Calculated properties

Within DFT (PBEsol), Li2PtAl3O6 (R-3m) is found to have a shear modulus of 108 GPa and an E of 267 GPa.
Mn2CrO6 (P42/mnm) was studied in r²SCAN+U, where its shear modulus equals 125 GPa and its E equals 321 GPa.
Within r²SCAN+U, Cr4O5S (P321) is found to have a shear modulus of 108 GPa and an E of 274 GPa.
Within r2SCAN meta-GGA, W2FeB2 (Immm) is found to have a shear modulus of 201 GPa and an E of 497 GPa.
Within DFT (PBEsol), Pd8SiS (P-4) is found to have a shear modulus of 42 GPa and an E of 117 GPa.
Within r2SCAN meta-GGA, Ba3C6NF2 (R3m) is found to have a shear modulus of 45 GPa and an E of 115 GPa.
HfTiNb2O6N2 (P-1) was studied in r2SCAN meta-GGA, where its shear modulus equals 95 GPa and its E equals 251 GPa.
Within r²SCAN+rVV10, Be5Se4S (I-4) is found to have a shear modulus of 60 GPa and an E of 145 GPa.
YBiO4 (C2/c) was studied in r²SCAN+rVV10, where its shear modulus equals 81 GPa and its E equals 207 GPa.
La3Mg2N4 (R-3m) was studied in DFT (PBEsol), where its shear modulus equals 69 GPa and its E equals 175 GPa.
Within r²SCAN+rVV10, CdGeTe2 (R3m) is found to have a shear modulus of 8 GPa and an E of 20 GPa.
Within r2SCAN meta-GGA, RaBa2PbTe4 (Cmmm) is found to have a shear modulus of 18 GPa and an E of 46 GPa.
Ca2YS3 (P-3m1) was studied in r2SCAN meta-GGA, where its shear modulus equals 50 GPa and its E equals 122 GPa.
Zr3Tl (Pm-3m) was studied in r²SCAN+rVV10, where its shear modulus equals 53.5 GPa and its E equals 137 GPa.
Sc3B4O (R-3m) was studied in r2SCAN meta-GGA, where its shear modulus equals 183 GPa and its E equals 418 GPa.
Ti3GaC2 MAX phase was studied in r2SCAN meta-GGA, where its shear modulus equals 137 GPa and its E equals 324 GPa.
Within r2SCAN meta-GGA, TaOBr3 (tantalum oxytribromide) (I4/mmm) is found to have a shear modulus of 4 GPa and an E of 11 GPa.
Ag2MgGeTe4 (I-42m) was studied in r2SCAN meta-GGA, where its shear modulus equals 14 GPa and its E equals 37 GPa.
Within r2SCAN meta-GGA, Cu2HgGeTeS3 (Cm) is found to have a shear modulus of 26 GPa and an E of 69 GPa.
Within r2SCAN meta-GGA, TiAl4 (I4/m) (no spin) is found to have a shear modulus of 51.6 GPa and an E of 133 GPa.
Within r2SCAN meta-GGA, Li3B2C6 (P6/mmm) is found to have a shear modulus of 145 GPa and an E of 338 GPa.
V4NiB4 (C2/m) was studied in r2SCAN meta-GGA, where its shear modulus equals 220 GPa and its E equals 524 GPa.
Within r2SCAN meta-GGA, ScAl3 (scandium trialuminide) (I4/mmm) is found to have a shear modulus of 72 GPa and an E of 170 GPa. Experimentally, ScAl3 (L1_2, Pm-3m) has a shear modulus of 68 GPa (298 K). Experimentally, ScAl3 (Pm-3m) has a Young's modulus of 166 GPa (295 K).
Within r2SCAN meta-GGA, Sc4SbS2 (Cmcm) is found to have a shear modulus of 48 GPa and an E of 122 GPa.